{"formula": "cesium lithium lutetium fluoride Cs2LiLuF6", "sg": "Fm-3m, #225", "xc": "PBE0", "magnetic moment per atom [μB per atom]": 0.00}
{"formula": "vanadium molybdenum nitride VMo2N3", "sg": "P63mc, #186", "xc": "DFT (r2SCAN)", "calculated E_gap [eV]": 0.00}
{"formula": "intermetallic Tc4Al11", "sg": "P-1, #2", "xc": "DFT (r2SCAN)", "heat of formation [eV/atom]": -0.51}
{"formula": "Zr5NiSn3", "sg": "P63/mcm", "xc": "DFT (r2SCAN)", "magnetic moment per atom [μB per atom]": 0.00}
{"formula": "strontium manganese oxide Sr4MnO5", "sg": "P-1, #2", "xc": "r2SCAN+U", "mass per unit volume [g/cm3]": 4.71, "energy relative to competing phases [meV atom⁻¹]": 112}
{"formula": "AuCu3-type USn3", "xc": "DFT (r2SCAN)", "heat of formation [eV/atom]": -0.25, "experiment": "formation enthalpy = -0.25 eV/atom (298 K)"}
{"formula": "CsUO3I", "sg": "Cmcm, #63", "xc": "DFT (r2SCAN)", "magnetic moment per atom [μB per atom]": 0.00}
{"formula": "sodium magnesium nitride NaMgN", "sg": "P4/nmm, #129", "xc": "hybrid DFT (HSE06)", "calculated E_gap [eV]": 1.87}
{"formula": "copper manganese oxide Cu4Mn3O8", "sg": "I4/mmm, #139", "xc": "r2SCAN+U", "volume [Å³ per atom]": 12.9}
{"formula": "silver nickel iron oxide Ag4NiFe3O8", "sg": "C2/m, #12", "xc": "DFT (r2SCAN)", "calculated E_gap [eV]": 0.00}
{"formula": "matlockite-type CaHCl", "xc": "hybrid DFT (HSE06)", "calculated E_gap [eV]": 4.97}
{"formula": "Fe2O(PO4)", "sg": "I41md, #109", "xc": "r2SCAN+U", "energy by which FM order is favored over the best competing order [meV per magnetic atom]": -53}
{"formula": "potassium vanadium oxide KV2O4", "sg": "Pnma, #62", "xc": "r2SCAN+U", "mass per unit volume [g/cm3]": 4.44, "energy relative to competing phases [meV atom⁻¹]": 103, "N(EF) [per eV per atom]": 0.21}
{"formula": "rubidium lutetium fluoride Rb3LuF6", "sg": "P21/c, #14", "xc": "DFT (r2SCAN)", "volume [Å³ per atom]": 20.4}
{"formula": "lanthanum dysprosium oxide La2Dy4O9", "sg": "Cm, #8", "xc": "hybrid DFT (HSE06)", "remark": "4f levels left out", "calculated minimum vertical gap between the valence and conduction bands [eV]": 5.25}
{"formula": "sodium strontium cadmium arsenide Na2SrCdAs2", "sg": "Pmc21, #26", "xc": "r2SCAN+rVV10", "rigidity modulus [GPa]": 22, "Young's modulus (Y) [GPa]": 55}
{"formula": "calcium nickel boride Ca2Ni5B4", "sg": "C2/m, #12", "xc": "DFT (r2SCAN)", "volume [Å³ per atom]": 11.9}
{"formula": "lead lutetium titanium oxide PbLu2TiO6", "sg": "P21/m, #11", "xc": "DFT (r2SCAN)", "heat of formation [eV/atom]": -3.19}
{"formula": "silver strontium oxide Ag2Sr2O5", "sg": "P42/m, #84", "xc": "a learned potential, which relaxed it where DFT didn't", "MLIP-relaxed volume [Å³ per atom]": 14.69, "E_form (relaxed and evaluated with an ML potential) [eV/atom]": -1.400, "energy above the convex hull after relaxation with a machine-learned potential alone [meV atom⁻¹]": 113}
{"formula": "potassium iron oxide K3FeO2", "sg": "P41212, #92", "xc": "DFT (r2SCAN)", "magnetic moment per atom [μB per atom]": 0.00}
{"formula": "cesium strontium vanadium oxide Cs2SrV4O12", "sg": "P4/mmm, #123", "xc": "r2SCAN+rVV10", "K0 [GPa]": 57}
{"formula": "intermetallic ScIrGa", "sg": "Pnma, #62", "xc": "DFT (r2SCAN)", "rigidity modulus [GPa]": 36.3, "Young's modulus (Y) [GPa]": 101}
{"formula": "MnFeSi", "sg": "Pnma", "xc": "DFT (r2SCAN)", "volume [Å³ per atom]": 12.2}
{"formula": "CsAuICl2", "sg": "I4/mmm, #139", "xc": "hybrid DFT (HSE06)", "calculated minimum vertical gap between the valence and conduction bands [eV]": 1.91}
{"formula": "rubidium cobalt palladium fluoride Rb2CoPdF6", "sg": "Fm-3m, #225", "xc": "r2SCAN+U", "largest site-resolved magnetic moment [Bohr magnetons]": 2.68, "saturation magnetic polarisation Js [T]": 0.39}
{"formula": "potassium thorium chloride K2ThCl6", "sg": "I4/m, #87", "xc": "r2SCAN+rVV10", "volume [Å³ per atom]": 30.6}
{"formula": "BiCdO2I", "sg": "C2/m, #12", "xc": "DFT-PBE", "heat of formation [eV/atom]": -0.96}
{"formula": "chromium arsenide Cr2As", "sg": "P4/nmm, #129", "xc": "DFT-PBE", "K0 [GPa]": 140}
{"formula": "cobalt chromium oxide CoCrO4", "sg": "I-4, #82", "xc": "r2SCAN+U", "largest site-resolved magnetic moment [Bohr magnetons]": 2.46, "saturation magnetic polarisation Js [T]": 0.00, "energy by which FM order is favored over the best competing order [meV per magnetic atom]": -9}
{"formula": "LiCu(CN)2", "sg": "R-3m, #166", "xc": "DFT (r2SCAN)", "volume [Å³ per atom]": 13.4}
{"formula": "CeCuGe", "sg": "P63/mmc", "xc": "DFT (r2SCAN)", "remark": "the magnetic order is undecided", "largest site-resolved magnetic moment [Bohr magnetons]": 0.97, "saturation magnetic polarisation Js [T]": 0.19, "magnitude of the spin polarisation of the Fermi-level density of states [%]": 79, "experiment": "ordered moment = 1.11 μB (for Ce, 1.5 K, neutron powder diffraction), saturation moment per atom = 0.4 μB (powder, 4.2 K, magnetization to 35 T extrapolated to zero field)"}
{"formula": "cesium rubidium yttrium iodide Cs2RbYI6", "sg": "Fm-3m, #225", "xc": "DFT (r2SCAN)", "mass per unit volume [g/cm3]": 3.71, "energy relative to competing phases [meV atom⁻¹]": 42, "crystal binding energy relative to isolated atoms [eV/atom]": 3.08}